Q: What does r2SCAN give for monoclinic ordered Ge0.25Si0.75 (Cc) (+1.5% uniaxial strain along [100])?
A: The electronic density of states near the Fermi level (within about 0.2 eV) is 0.054 states/eV per atom, the E_strain is 2.165 meV per atom and the uniaxial normal stress (compression negative) is 2.443 GPa.

Task: estimate the PBEsol result for tetragonal Ag2BeSe4Ti (I-4).
Answer: volume per atom 23 Å^3/atom

Task: estimate the PBEsol result for chalcopyrite ZnSnAs2 (I-42d) (-2.4% uniaxial strain along [001]).
Answer: volume per atom 25 Å^3/atom
Experiment gives unstrained ZnSnAs2 (I-42d) a volume of 25.04 Å³/atom (diffraction).

Task: estimate the HSE06 result for cubic AsPdY (F-43m).
Answer: conduction-band effective mass 0.41 m₀

Task: estimate the PBEsol result for Ti2Co3Cu (R-3m).
Answer: volume per atom 12 Å^3/atom

Task: estimate the r2SCAN result for rhombohedral Ge3Mn2S2Se3 (R3m) (at 0.5 GPa).
Answer: total magnetic moment per atom 1.0 μ_B/atom

Q: What does r2SCAN give for HfTi2Pt9 (P-3m1)?
A: The volume per atom is 15 Å^3/atom.

Q: What does PBEsol give for tetragonal AgCd2Y3 (P4/mmm)?
A: The (ρλ)_ab is 14.11 10⁻¹⁶ Ω m², the ρ0 × λ (∥ c) is 17.27 10⁻¹⁶ Ω m², the Poisson's ratio from the Hill-averaged bulk and shear moduli is 0.313, the longitudinal sound velocity vl (polycrystalline) is 3.939 km s⁻¹, the isotropic aggregate VS is 2.054 km s⁻¹ and the Debye temperature derived from elastic moduli is 235.9 K.

Task: estimate the HSE06 result for rhombohedral CGe2Si7 (R3m).
Answer: calculated Eg 0.0 eV

Task: estimate the PBEsol result for tetragonal HfN3NbTi (I4mm) (at 4.5 GPa).
Answer: volume per atom 10 Å^3/atom

Q: What does TPSS give for Ni2Al (Fd-3m)?
A: The calculated Eg is 0.0 eV.

Q: What does PBEsol give for tetragonal BCo2LaSn2 (P4/mmm) (on the lattice of LaCo2Ga2B)?
A: The electronic density of states near the Fermi level (within about 0.2 eV) is 0.722 states/eV per atom, the spin polarization around the Fermi energy is -53.77 % and the highest spin magnetic moment among all atomic sites is 0.544 μ_B.